Simulation summary

Calculations on an α′-CoFe(110) slab (film 8.0 angstroms in thickness) with DFT (PBE) yield a magnetic moment of 2.25 μB per atom.
Calculations on a thin (001)-oriented layer of Pd$_2$Co$_3$ (thickness ≈ 8 Å, indexed as {210} in the underlying cubic cell, Ag substituted for the outermost Pd) with DFT (PBEsol) yield a magnetic moment of 1.14 μB per atom.
With DFT (PBEsol), we obtain for a NiCoFe(110) slab in I4mm (film 5.2 angstroms in thickness) a magnetic moment of 1.74 μB per atom.
Calculations on a full-Heusler AlMn$_2$V(110) slab (film 6.1 angstroms in thickness) with DFT (r2SCAN) (remark: doubtful) yield a magnetic moment of 1.00 μB per atom.
With PBE+D3(BJ), we obtain for a sheet of Fe2SeTe in P4/nmm (2 layers) a magnetic moment of 0.94 μB per atom.
With PW91, we obtain for a thin (001)-oriented layer of PtCo (~9 Å slab cut parallel to {10-10} of the hexagonal parent structure, with Si occupying the outermost Pt sites) a magnetic moment of 0.64 μB per atom.
Calculations on a thin (100)-oriented layer of AlMnGe (approximately 8 Å thick, with Hf on the outermost Mn sites) with optB86b-vdW yield a magnetic moment of 0.37 μB per atom.
Calculations on Mn$_4$S$_5$O$_3$ in Pm with DFT (PBEsol) (remark: not the ground state) yield a magnetic moment of 0.95 μB per atom.
With DFT (PBE), we obtain for a NiPdPtCo(110) slab in P4mm (film 5.6 angstroms in thickness) a magnetic moment of 0.89 μB per atom.
With AM05, we obtain for L10 NiFe a magnetic moment of 1.58 μB per atom. Experimentally, NiFe (alloy, Fm-3m) has a saturation moment per atom of 1.64 μB (magnetic induction).
With DFT (PBEsol), we obtain for CrZrN$_2$ in P-6m2 a magnetic moment of 0.42 μB per atom.
With LDA (VWN), we obtain for tetragonal CoNiH2 in P4/mmm a magnetic moment of 0.28 μB per atom.
With DFT (PBEsol), we obtain for Mn$_2$SrBaO$_6$ in P-6m2 (remark: not the ground state) a magnetic moment of 0.60 μB per atom.
Calculations on a thin (101)-oriented layer of CuO (approximately 8 Å thick, with S on the outermost O sites) with DFT (r2SCAN) yield a magnetic moment of 0.12 μB per atom.
With rev-vdW-DF2, we obtain for an atomically thin sheet of CdCl2-type MnCl$_2$ (thickness of 2 layers) (remark: not the ground state) a magnetic moment of 1.67 μB per atom.
Calculations on TiVZrHfO$_8$ in Cmm2 with DFT (PBE) yield a magnetic moment of 0.08 μB per atom.
Calculations on a CoW(11-20) slab in P-6m2 (film 6.7 angstroms in thickness) with DFT (PBEsol) yield a magnetic moment of 0.23 μB per atom.
With LDA+U, we obtain for an atomically thin sheet of CrOCl in Pmmn (1 ML) a magnetic moment of 1.00 μB per atom.
With DFT (PBE), we obtain for Ni$_2$CdO$_4$ in Fd-3m a magnetic moment of 0.29 μB per atom.
Calculations on MnNaF$_4$ in P2$_1$/c with DFT (PBE) yield a magnetic moment of 0.67 μB per atom.
With DFT (PBE), we obtain for CoMnSb$_4$ in P2/m a magnetic moment of 0.33 μB per atom.
Calculations on a D019 Fe$_3$Ge(0001) slab in P6$_3$/mmc (film 4.2 angstroms in thickness) with DFT-LDA yield a magnetic moment of 1.52 μB per atom.
Calculations on a Mn$_2$LaGe$_2$(101) slab in I4/mmm (film 11.4 angstroms in thickness) with DFT (PBE) yield a magnetic moment of 1.00 μB per atom.
Calculations on a thin (100)-oriented layer of CrP (approximately 8 Å thick, with Sb on the outermost P sites) with DFT (r2SCAN) yield a magnetic moment of 0.77 μB per atom.
Calculations on the (11-20) surface of FePtNi in P3m1 (4.0 Å film) with DFT (PBEsol) yield a magnetic moment of 1.36 μB per atom.
Calculations on a thin (110)-oriented layer of FeTiSb (film thickness ~8 Å) with DFT-LDA yield a magnetic moment of 0.22 μB per atom.
Calculations on a thin (001)-oriented layer of YS (approximately 11 Å thick, with Gd on the outermost Y sites) with DFT (PBEsol) yield a magnetic moment of 1.73 μB per atom.
With DFT (PBE), we obtain for a CrCuS$_2$(11-20) slab in R3m (film 6.9 angstroms in thickness) a magnetic moment of 0.75 μB per atom.
With DFT (PBE), we obtain for the (100) surface of Co3Ag in Pmmn (4.1 Å film) a magnetic moment of 1.35 μB per atom.
Calculations on a Sn$_2$Al$_2$FeMn(001) slab in P-4m2 (film 17.9 angstroms in thickness) with DFT (PBE) yield a magnetic moment of 0.34 μB per atom.
With PBE+U, we obtain for FeLa$_2$ScO$_6$ in R-3 (remark: not the ground state) a magnetic moment of 0.50 μB per atom.
Calculations on Al$_2$CuCo in P4/mmm with PW91 yield a magnetic moment of 0.09 μB per atom.